Computed values

* monoclinic ordered Hg0.5Cd0.5O [C2/m, #12], native oxygen interstitial (O(i)): hybrid DFT (HSE06) (remark: The perfect crystal gains by a distortion that a defect or a carrier set off in the larger supercell, so it is probably unstable at 0 K, and these numbers are for the undistorted form) zero-phonon energy for electron capture at a centre of charge +1 1.60 eV, relaxation energy for electron capture in charge state +1 0.80 eV, ⟨ħω⟩ (e⁻ capture, initial q = +1) 99 meV, classical energy barrier to non-radiative electron capture by the defect in charge state +1 0.20 eV, PL band maximum ħω_max for radiative capture of a CBM electron in charge state +1 0.80 eV, FWHM at 300 K of the luminescence from electron capture by a centre of charge +1 0.68 eV
* AgAl3As2Te2 [P-4m2], C on As's site, in the growth that favours it most: r2SCAN+rVV10 with HSE06 band edges (remark: further charges may be stable) formation energy ΔE_f with the Fermi level at the center of the bandgap 0.91 eV
* rhombohedral tricalcium orthophosphate (Ca3(PO4)2) [R-3m, #166], nitrogen replacing oxygen (N(O)), 18h site at (0.16, 0.84, 0.57): r2SCAN with HSE06 band edges (remark: further charges may be stable) FWHM at 300 K of the luminescence from electron capture by a centre of charge 0 0.87 eV
* tetragonal Ag1 Mn4 O8(100) slab [I4/m, #87], outermost layer O, subsurface MnO: DFT (r2SCAN) E_vac − E_F 6.96 eV
* cubic boron monoarsenide [F-43m, #216], selenium replacing arsenic (Se(As)), under the most favorable growth conditions for the defect: r2SCAN with HSE06 band edges (remark: further charges may be stable) formation energy ΔE_f with the Fermi level at the center of the bandgap 1.62 eV
* 6H-zinc monosulfide, neutral zinc vacancy (V(Zn)), Wyckoff 2b, x = 1/3, y = 2/3, z = 0.83, under zinc-rich conditions: DFT (r2SCAN) ΔE_f without atomic relaxation 4.80 eV
* HgSnS [P21/m], (001) surface, ending in Hg over S: r2SCAN+rVV10 outward relaxation of surface Hg atoms relative to the slab center 0.11 Å
* cubic Ba3 Bi4 O12 [Im-3m, #229]: DFT (r2SCAN) N(E_F) including spin-orbit coupling 0.08 per eV per atom
* triclinic Ca1 Nb1 O4(110) slab [P-1, #2], outermost layer O, subsurface O and CaNb: DFT (r2SCAN) outward relaxation of surface O atoms relative to the slab center 0.00 Å
* ZrS2.25Te0.75 [P21/m, #11], random substitutional alloy: hybrid DFT (HSE06) calculated fundamental gap including spin–orbit effects 1.13 eV, calculated min. direct gap 1.28 eV
* cubic ordered InAs0.25P0.75 [P-43m, #215], indium vacancy (V(In)): r2SCAN+rVV10 with HSE06 band edges number of unpaired electrons in the +3 charge state 0.00, number of unpaired electrons in the +1 charge state 0.00, number of unpaired electrons in the -1 charge state 0.00, number of unpaired electrons in the -2 charge state 1, number of unpaired electrons in the -3 charge state 0.00
* orthorhombic perovskite potassium calcium trifluoride, sulfur replacing fluorine (S(F)), 8d: 0.21, 0.54, 0.71: r2SCAN with HSE06 band edges (remark: further charges may be stable) zero-phonon line for hole capture in charge state -1 4.96 eV, relaxation energy E_rel (hole capture, initial charge -1) 1.36 eV, avg. phonon energy (h⁺ capture at q = -1) 39 meV, Huang–Rhys factor (lower bound) for hole capture in the -1 charge state 35.2, classical barrier ΔE_b for non-radiative hole capture in the -1 charge state 2.38 eV, PL peak position for radiative hole capture by the -1 charge state 3.60 eV
* monoclinic Ba2 F6 O1 Ti1 [Cc, #9], self-trapped hole (STH): DFT (r2SCAN) polaron stabilization energy 1.62 eV, level energy relative to the VBM (E − E_VBM) 3.51 eV, energy cost of the lattice distortion 1.89 eV, hopping barrier 0.53 eV
* LaF3 [P-3c1], (0001) surface, ending in 3 F over F, from the bulk band edges: DFT (r2SCAN) IP 9.20 eV [measured: LaF3 (P-3c1): ionisation energy 11.7 eV (film, ultraviolet photoemission threshold)]
* orthorhombic ordered In0.5Ga0.5N(110) slab [Pmc21, #26], outermost layer InGaN2, subsurface InGaN2, from the bulk band edges: DFT (r2SCAN) electron affinity χ 4.54 eV
* monoclinic molybdic anhydride (MoO3) [Pc, #7], (010) facet, outermost layer O, subsurface MoO, from the bulk band edges: DFT (r2SCAN) electron affinity χ 6.12 eV [measured: MoO3 (Pnma): electron affinity 6.4 eV]
* tetragonal Ba3 O7 Zr2 [I4/mmm, #139], zirconium vacancy (V(Zr)): r2SCAN with HSE06 band edges (remark: further charges may be stable) FWHM at 300 K of the luminescence from electron capture by a centre of charge -3 0.53 eV
* beta-trisilicon tetranitride [P63/m, #176], germanium-silicon pair (Ge(Si)–Si(N)): hybrid DFT (HSE06) (remark: Ge_Si–Si_N can rearrange into a lower defect) association energy (Fermi level at the valence band maximum, > 0 is attractive) 3.03 eV, association energy (Fermi level in the middle of the gap, > 0 is attractive) 1.72 eV
* Ag2CdSiTe2Se2 [C2], Te vacancy: r2SCAN+rVV10 with HSE06 band edges zero-phonon energy for electron capture at a centre of charge +2 0.70 eV, relaxation energy for electron capture in charge state +2 0.42 eV, ⟨ħω⟩ (e⁻ capture, initial q = +2) 21 meV, lower bound on the Huang–Rhys factor S for electron capture in charge state +2 19.4, classical energy barrier to non-radiative electron capture by the defect in charge state +2 0.05 eV
* RbOH [Cmc21], (010) surface, ending in H over O: DFT (r2SCAN) outward relaxation of surface H atoms relative to the slab center 0.12 Å
* Ba2TiSi2O8 [P4bm], K on Ba's site, in the growth that favours it most: r2SCAN with HSE06 band edges (remark: further charges may be stable) E_form at the VBM (q = +1) 2.44 eV, E_form at the VBM (q = 0) 1.62 eV, E_form at the VBM (q = -1) 3.06 eV
* tetragonal ordered In0.5Al0.5N [I-42d, #122], tin replacing indium (Sn(In)), at the chemical potentials of the host's decomposition phases: r2SCAN with HSE06 band edges formation energy ΔE_f with the Fermi level at the center of the bandgap -0.48 eV
* L21 Ru2NbAl, Al/Nb site exchange, charge: 0: DFT (r2SCAN) formation energy of a close antisite pair 1.15 eV
* cubic ordered Mg0.75Zn0.25Se [P-43m, #215], aluminum replacing zinc (Al(Zn)): r2SCAN+rVV10 with HSE06 band edges (+1/0) thermodynamic transition level above the valence band edge 3.20 eV, (+1/0) thermodynamic transition level below the conduction band edge 0.05 eV
* tetragonal Ag1 Ge1 In1 Te4 [I-4, #82], indium vacancy (V(In)): r2SCAN+rVV10 with HSE06 band edges (remark: further charges may be stable) number of unpaired electrons in the -1 charge state 0.00, number of unpaired electrons in the -2 charge state 1, number of unpaired electrons in the -3 charge state 0.00
* BaSi4O9 [P-6c2], Fe on Si's site, site 2c at 1/3 2/3 0: r2SCAN with HSE06 band edges zero-phonon energy for electron capture at a centre of charge +1 4.80 eV, relaxation energy for electron capture in charge state +1 0.75 eV, ⟨ħω⟩ (e⁻ capture, initial q = +1) 106 meV, lower bound on the Huang–Rhys factor S for electron capture in charge state +1 7.1, classical energy barrier to non-radiative electron capture by the defect in charge state +1 5.45 eV, PL band maximum ħω_max for radiative capture of a CBM electron in charge state +1 4.05 eV
* Zr3NiRhPdAl3 [P-6], (11-20) surface, ending in 2 Al over NiRhPd: DFT (r2SCAN) E_vac − E_F 4.27 eV
* rhombohedral Bi3 Sb1 Te6 [R-3m, #166], iodine replacing tellurium (I(Te)), position 3a, x/a = 0, y/b = 0, z/c = 0: DD-RSH-CAM (+1/0) thermodynamic transition level above the valence band edge 0.55 eV, (+1/0) thermodynamic transition level below the conduction band edge 0.00 eV
* trigonal F1 Rh1 S1 [P3m1, #156], self-trapped hole (STH): r2SCAN+rVV10 (remark: no self-trapped carrier was found) polaron stabilization energy 0.00 eV
* rhombohedral As2 Ba1 Ni2 O8 [R-3, #148]: r2SCAN+U d_NN(As–O) 1.66 Å, d_NN(Ni–O) 2.06 Å, d_NN(Ba–O) 2.92 Å
* corundum-type Mg4Ta2O9, native oxygen interstitial (O(i)): hybrid DFT (HSE06) (0/-2) thermodynamic transition level above the valence band edge 3.17 eV, (0/-2) thermodynamic transition level below the conduction band edge 2.87 eV
* ZnAlAsS [R3m], S on As's site, in the growth that favours it most: r2SCAN with HSE06 band edges formation energy ΔE_f with the Fermi level at the center of the bandgap 0.33 eV